Simulation summary

Crystal & Space group & Case & Method & Theoretical band gap Eg [eV] & observed \\
\hline
ordered Sn0.75Si0.25O2 & P2/m & - & HSE06@PBE & 3.23 & - \\
C5 Nb2 Ta2 W1 & R-3m & - & PBE & 0.00 & - \\
wurtzite silicon carbide & - & biaxial ε∥ = +0.75%, (0001) plane & GW (G₀W₀@PBE) & 3.24 & unstrained SiC (2H, P63mc): band gap = 3.2 eV \\
ordered ZnS0.25Se0.25Te0.5 & Pm & - & HSE06@PBE & 1.24 & - \\
ordered BeI1.25Br0.75 & P1 & biaxial ε∥ = -0.5%, (001) plane & LDA & 4.49 & - \\
Bi1 Ge1 Sc1 Te4 & Cccm & - & PBEsol & 0.00 & - \\
Fe1 Mn5 Sn2 & Amm2 & under uniaxial strain of +2% in the [010] direction & PBE & 0.00 & - \\
monoclinic nickel diphosphide & C2/c & - & HSEsol & 1.36 & band gap = 0.5 eV (monoclinic, polycrystal, thermal gap extrapolated to 0 K, resistivity vs temperature) \\
Mo1 S8 Ta1 W2 & P-6m2 & biaxial ε∥ = -0.5%, (0001) plane & GFN1-xTB (tight binding) & 0.00 & - \\
cubic boron nitride & - & biaxial ε∥ = -2%, (001) plane & GFN1-xTB (tight binding) & 9.88 & unstrained BN (cubic, F-43m): band gap = 6.4 eV \\
ordered CdS0.5Se0.5 & R-3m & biaxial ε∥ = +1.6%, (0001) plane & PBE+D3 & 0.00 & - \\
Al1 H1 O2 & - & 2D sheet, in-plane uniaxial ε = +1.2%, ⊥ shortest lattice translation & PBE & 4.30 & - \\
scheelite-type yttrium orthovanadate & - & - & PBE0 & 5.09 & YVO4 (I41/amd): optical gap = 3.7 eV (powder, 295 K, inflection point of the photoluminescence excitation edge) \\
As2 Ca1 Cd2 & P-3m1 & - & HSE06@PBE & 0.81 & - \\
In1 Sb1 Se1 Te2 & - & 2D sheet & PBE & 0.57 & - \\
alpha-aluminum & - & - & PBE & 0.00 & band gap = 0 eV (a metal, no gap) \\
Al1 C1 Cr1 Ti1 & P3m1 & under uniaxial strain of +3% in the [0001] direction & LDA & 0.00 & - \\
w-aluminum nitride & - & +2.4% [0001]/[1-100] shear strain & GW (G₀W₀@LDA) & 5.66 & unstrained AlN (2H, P63mc): band gap = 6.2 eV (direct) \\
Cl4 Cs1 Lu1 & R-3m & - & HSE06@PBE & 6.34 & - \\
TiGeO4 & P21/c & -4.5% uniaxial strain along [100], other dimensions held & rev-vdW-DF2 & 1.60 & - \\
Cr1 N2 Ti1 & P4/mmm & biaxial ε∥ = -2.4%, (110) plane & PBEsol & 0.00 & - \\
Mo1 O9 W2 & Cmmm & biaxial ε∥ = +2%, (001) plane & HSE06@PBE & 1.84 & - \\
B3 zinc oxide & - & - & r²SCAN+D3(BJ) & 1.15 & band gap = 3.27 eV (zinc blende) \\
Ga2AlP2As & P3m1 & +2% uniaxial strain along [1-100] & PBEsol & 1.24 & - \\
Mo2S3Se & P21/m & +2.4% biaxial strain in the (001) plane, other dimensions held & LDA & 0.50 & Mo2S3Se (alloy, P63/mmc): optical gap = 1.79 eV (1 layer, photoluminescence) \\
D022 VPd3 & I4/mmm & +1.2% biaxial strain in the (001) plane & PBE & 0.00 & - \\
Al1 Cu1 Ti2 & P4/mmm & in the unit cell of Ti2CoCu & LDA & 0.00 & - \\
TaMnB2 & Amm2 & +1.5% biaxial strain in the (010) plane & PW91 & 0.00 & - \\
S1 Se1 Sn1 & P3m1 & ordered, space group P3m1, 10% unlike pairs & HSEsol & 1.23 & S1 Se1 Sn1 (alloy, P-3m1): band gap = 1.59 eV (nanostructure, diffuse reflectance) \\
ZrMo2O8 & P-3m1 & -0.75% biaxial strain in the (0001) plane & HSE06@PBE & 4.91 & - \\
InAl2As2Sb & Imm2 & -3% uniaxial strain along [001] & r²SCAN & 0.97 & - \\
B4 In1 Sb5 & Cm & - & SCAN & 0.00 & - \\